DFT results

- rhombohedral Hf2 Hg1 O12 Sr3 Zr2 [#148]: DFT (r2SCAN) atomic volume 14 Å^3/atom
- Yb2Au3Al5 [Cmc21]: DFT (r2SCAN) atomic volume 19 Å^3/atom
- orthorhombic Ga2 Ge2 Ir2 Ru1 Zn1 [#34]: DFT (PBEsol) atomic volume 15 Å^3/atom
- NaCu2SiS2F3 [P2]: hybrid DFT (HSE06) atomic volume 19 Å^3/atom
- AlGe3O8 [Immm]: DFT (r2SCAN) atomic volume 9 Å^3/atom
- Ba2InHO3 [P4/nmm]: hybrid DFT (HSE06) atomic volume 18 Å^3/atom
- LiMg2In3 [P4/mmm]: DFT (PBEsol) atomic volume 21 Å^3/atom
- LaSn3 [R-3m]: DFT-LDA atomic volume 26 Å^3/atom; vs experiment: LaSn3 (Pm-3m): volume 27.17 Å³/atom (diffraction)
- tetragonal Hf1 O4 Th1 [#88]: DFT (r2SCAN) atomic volume 13 Å^3/atom
- hexagonal Ba3 Cr2 Mo1 O9 [#194]: r²SCAN+U atomic volume 13 Å^3/atom
- tetragonal B1 O4 W1 [#88]: r²SCAN+U atomic volume 8 Å^3/atom
- rhombohedral Mg3 Mo1 O6 [#146]: hybrid DFT (HSE06) atomic volume 10 Å^3/atom
- K6AlVO6 [Cm]: r²SCAN+U atomic volume 18 Å^3/atom
- Pt16Sn16S15 [P1]: DFT (r2SCAN) atomic volume 20 Å^3/atom
- cubic Al1 In3 P4 [#215]: B3LYP atomic volume 25 Å^3/atom
- HgIn2S4 [Fd-3m]: r²SCAN+rVV10 atomic volume 23 Å^3/atom; vs experiment: volume 22.57 Å³/atom (diffraction)
- rhombohedral Al2 Gd1 La1 O6 [#155]: DFT (r2SCAN) atomic volume 11 Å^3/atom
- Ru2ZrSi [Fm-3m]: DFT (r2SCAN) atomic volume 15 Å^3/atom
- orthorhombic In1 Sc4 Tc3 [#51]: DFT (r2SCAN) atomic volume 18 Å^3/atom
- MgCo(CO3)2 [R-3]: r²SCAN+U atomic volume 9 Å^3/atom
- cubic As1 Nb6 Pt1 [#200]: r²SCAN+rVV10 atomic volume 17 Å^3/atom
- tetragonal Ag1 Cu2 P1 Se4 [#121]: DFT (r2SCAN) atomic volume 22 Å^3/atom
- rhombohedral Be5 Ga2 N2 S5 [#160]: DFT (r2SCAN) atomic volume 13 Å^3/atom
- trigonal Al1 As2 Ge2 Li1 Si5 [#156]: DFT (r2SCAN) atomic volume 21 Å^3/atom
- tetragonal As4 S4 Si1 [#82]: r²SCAN+rVV10 atomic volume 25 Å^3/atom
- rhombohedral Cs1 Lu1 O12 Pr2 Re2 [#148]: r²SCAN0 atomic volume 19 Å^3/atom
- cubic Cu3 O6 W1 [#205]: hybrid DFT (HSE06) atomic volume 12 Å^3/atom; vs experiment: volume 11.75 Å³/atom (diffraction)
- TlGa5Te8 [P2]: r²SCAN+rVV10 atomic volume 33 Å^3/atom
- rhombohedral Cs2 F1 Sb1 Sn1 [#160]: r²SCAN+rVV10 atomic volume 35 Å^3/atom
- β-Ga2O3 [#12]: DFT (r2SCAN) atomic volume 10 Å^3/atom; vs experiment: volume 10.44 Å³/atom (273 K, diffraction)
- rhombohedral Al3 B5 [#166]: DFT (r2SCAN) atomic volume 9 Å^3/atom
- trigonal Br3 Cl4 Nb3 Po1 [#156]: r²SCAN+rVV10 atomic volume 27 Å^3/atom